## Na2O in Fd-3m
PET-OMAD-S (machine-learned potential) results
volume: 40.9 Å³ per atom
observed: Na2O (Fm-3m): volume 14.25 Å³/atom (diffraction)